Volume: calculated and measured

A15 Ti3Ir (Pm-3n)
- calculated, HSE06: 15.47 Å³/atom
- calculated, PBE0: 15.53 Å³/atom
- calculated, PBE: 15.76 Å³/atom
- calculated, r2SCAN+D4: 15.55 Å³/atom
- calculated, r2SCAN: 15.64 Å³/atom
- expt.: 15.64 Å³/atom (diffraction)
- expt.: 15.71 Å³/atom (diffraction)

Sm4Co3Ga16 (P4/mmm)
- calculated, r2SCAN: 17.57 Å³/atom
- calculated, PBE: 18.12 Å³/atom
- expt.: 17.81 Å³/atom (293 K, diffraction)

Ag3Sb (Pmmn)
- calculated, PBE: 19.91 Å³/atom
- calculated, MS0: 18.81 Å³/atom
- calculated, PBEsol: 18.63 Å³/atom
- calculated, r2SCAN+D4: 19.13 Å³/atom
- calculated, LDA: 18.34 Å³/atom
- expt.: 19.03 Å³/atom (diffraction)

CaV4O9 (P4/n)
- calculated, r2SCAN+U: 12.34 Å³/atom
- calculated, r2SCANh: 12.26 Å³/atom
- calculated, r2SCAN+U+rVV10: 11.99 Å³/atom
- calculated, r2SCAN: 12.32 Å³/atom
- calculated, HSE06: 12.6 Å³/atom
- expt.: 12.42 Å³/atom (diffraction)

Rb4Mo5O15(SeO3)2·2H2O (C2)
- calculated, r2SCAN: 15.45 Å³/atom
- expt.: 15.29 Å³/atom (293 K, diffraction)

ErPtIn (P-62m)
- calculated, PBE: 21.63 Å³/atom
- calculated, r2SCAN: 21.14 Å³/atom
- expt.: 20.89 Å³/atom (diffraction)

B2 LaCd
- calculated, PBEsol: 28.81 Å³/atom
- calculated, r2SCAN: 30.37 Å³/atom
- calculated, HSE06: 30.78 Å³/atom
- calculated, rev-vdW-DF2: 29.65 Å³/atom
- calculated, LDA: 27.73 Å³/atom
- expt.: 29.89 Å³/atom (diffraction)
- expt.: 29.66 Å³/atom (diffraction)

K2SnTe3 (Cmce)
- calculated, r2SCAN: 37.11 Å³/atom
- calculated, r2SCAN+rVV10: 35.72 Å³/atom
- calculated, PBE: 37.76 Å³/atom
- calculated, PET-OMAD-S (machine-learned potential): 34.98 Å³/atom
- calculated, HSE06: 37.32 Å³/atom
- expt.: 36.01 Å³/atom (170 K, diffraction)

C7H7ClN2 (Cc)
- calculated, r2SCAN+rVV10: 10.03 Å³/atom
- expt.: 10.54 Å³/atom (293 K, diffraction)

Rb2CuTaS4 (Fddd)
- calculated, PBE: 29.77 Å³/atom
- calculated, HSE06: 29.22 Å³/atom
- calculated, PBEsol: 27.43 Å³/atom
- calculated, r2SCAN: 28.57 Å³/atom
- calculated, HSEsol: 27.88 Å³/atom
- expt.: 28.19 Å³/atom (diffraction)

AuSb3 (Im-3m)
- calculated, r2SCAN+rVV10: 25.47 Å³/atom
- expt.: 28.09 Å³/atom (diffraction)

C6H18I6N2Pb (P21/c)
- calculated, r2SCAN+rVV10: 15.82 Å³/atom
- expt.: 16.12 Å³/atom (173 K, diffraction)

YbMnSi (Pnma)
- calculated, r2SCAN: 19.12 Å³/atom
- expt.: 17.87 Å³/atom (diffraction)

NaBNH5 (Pbca)
- calculated, r2SCAN+rVV10: 8.83 Å³/atom
- expt.: 9.50 Å³/atom (173 K, diffraction)

cyclotriborazane (B3N3H12)
- calculated, r2SCAN+rVV10: 7.84 Å³/atom
- expt.: 8.30 Å³/atom (180 K, diffraction)

C8H8Br2 (P21/c)
- calculated, r2SCAN+rVV10: 11.12 Å³/atom
- expt.: 12.01 Å³/atom (297 K, diffraction)
- expt.: 11.60 Å³/atom (133 K, diffraction)